DFT results

Q: What does HSE give for K2ZnMo2O8 in P-3m1?
A: The calculated least direct gap is 5.79 eV.

Task: estimate the HSEsol result for BaAg<sub>16</sub>In<sub>16</sub>Se<sub>16</sub>S<sub>15</sub> in P2.
Answer: calculated least direct gap 0.19 eV and density 5.47 g/cm³

Q: What does HSE give for Se<sub>8</sub>S in C2?
A: The calculated least direct gap is 1.91 eV and the calculated band gap with spin-orbit coupling is 1.71 eV.

Task: estimate the HSE result for YAl<sub>3</sub>C<sub>3</sub> in Pbca.
Answer: calculated least direct gap 0.64 eV and calculated band gap with spin-orbit coupling 0.64 eV

Q: What does HSE give for CdIn<sub>2</sub>O<sub>2</sub>Br<sub>4</sub> in P2<sub>1</sub>/c?
A: The calculated least direct gap is 3.58 eV and the calculated band gap with spin-orbit coupling is 3.51 eV.

Task: estimate the HSE result for AuScO2 in P63/mmc.
Answer: calculated least direct gap 3.01 eV and calculated band gap with spin-orbit coupling 2.75 eV

Task: estimate the HSE result for KNa<sub>2</sub>CuGe<sub>3</sub>Si in Pmn2<sub>1</sub>.
Answer: calculated least direct gap 1.21 eV and calculated band gap with spin-orbit coupling 1.21 eV

Task: estimate the HSE result for LiHgGaS<sub>3</sub> in C222<sub>1</sub>.
Answer: calculated least direct gap 2.44 eV and density 4.71 g/cm³

Q: What does HSE give for SnGeSe<sub>2</sub> in R3m?
A: The calculated least direct gap is 0.36 eV and the calculated band gap with spin-orbit coupling is 0.28 eV.

Task: estimate the r²SCANh result for LiSr3AlSb2Se2 in P2/m.
Answer: calculated least direct gap 1.38 eV, density 4.42 g/cm³ and energy above competing phases 5 meV/atom

Q: What does HSE give for BiMg<sub>2</sub>ScO<sub>6</sub> in R3?
A: The calculated least direct gap is 3.28 eV.

Q: What does HSE give for LaAcN2 in Pc?
A: The calculated least direct gap is 1.22 eV and the calculated band gap with spin-orbit coupling is 1.03 eV.

Task: estimate the HSE result for KLiAgSbS4 in I-4.
Answer: calculated least direct gap 2.46 eV

Q: What does HSE give for boron nitride in P6<sub>3</sub>/mmc?
A: The calculated least direct gap is 6.11 eV, the density is 1.90 g/cm³ and the energy above competing phases is -1208 meV/atom.
Measurements on BN (hexagonal (layered), P63/mmc) find a smallest direct gap of 6.42 eV (film, 300 K, photocurrent excitation spectroscopy). Measurements on BN (zincblende, F-43m) find a density of 3.45 g/cm³ (experimental, not X-ray).

Task: estimate the HSE result for graphitic zinc(II) oxide.
Answer: calculated least direct gap 2.77 eV, density 5.92 g/cm³ and energy above competing phases 66 meV/atom
Measurements on ZnO (hexagonal (6mm), P63mc) find a density of 5.68 g/cm³ (single crystal). Measurements on ZnO (wurtzite, P63mc) find a band gap of 3.2 eV.

Task: estimate the r²SCAN+D4 result for Bi<sub>3</sub>SbS<sub>6</sub> in P2<sub>1</sub>/m.
Answer: calculated least direct gap 1.38 eV

Q: What does HSE give for silver indium tungsten oxide in P2/c?
A: The calculated least direct gap is 3.94 eV, the calculated band gap with spin-orbit coupling is 3.78 eV, the density is 7.78 g/cm³ and the energy above competing phases is 7 meV/atom.
In the lab, AgInW2O8 (P2/c) shows a band gap of 3.12 eV (nanostructure, UV-vis diffuse reflectance).

Task: estimate the HSE result for NaSrSbSe<sub>3</sub> in P1.
Answer: calculated least direct gap 2.26 eV

Q: What does HSE give for lithium gallium ditelluride in P4<sub>1</sub>2<sub>1</sub>2?
A: The calculated least direct gap is 2.49 eV and the calculated band gap with spin-orbit coupling is 1.84 eV.
In experiments on LiGaTe2 (I-42d), the band gap is 2.41 eV. In experiments on LiGaTe2 (chalcopyrite, I-42d), the band gap is 2.31 eV.

Q: What does HSE give for chalcopyrite CuBS<sub>2</sub>?
A: The calculated least direct gap is 2.77 eV.
In experiments on it, the optical gap is 3.61 eV (at an unstated temperature, by diffuse reflectance, on a powder).

Task: estimate the HSE result for In<sub>3</sub>AsSe<sub>3</sub> in Pmm2.
Answer: calculated least direct gap 1.02 eV and calculated band gap with spin-orbit coupling 1.00 eV

Q: What does HSE give for zinc tin nitride in P3m1?
A: The calculated least direct gap is 2.05 eV, the calculated band gap with spin-orbit coupling is 1.77 eV, the density is 7.27 g/cm³ and the energy above competing phases is 172 meV/atom.

Task: estimate the HSE result for Tl<sub>2</sub>VO<sub>4</sub>(AsO<sub>4</sub>) in Amm2.
Answer: calculated least direct gap 2.94 eV

Q: What does HSE give for AlNbSe2I5 in C2/m?
A: The calculated least direct gap is 2.02 eV and the calculated band gap with spin-orbit coupling is 1.90 eV.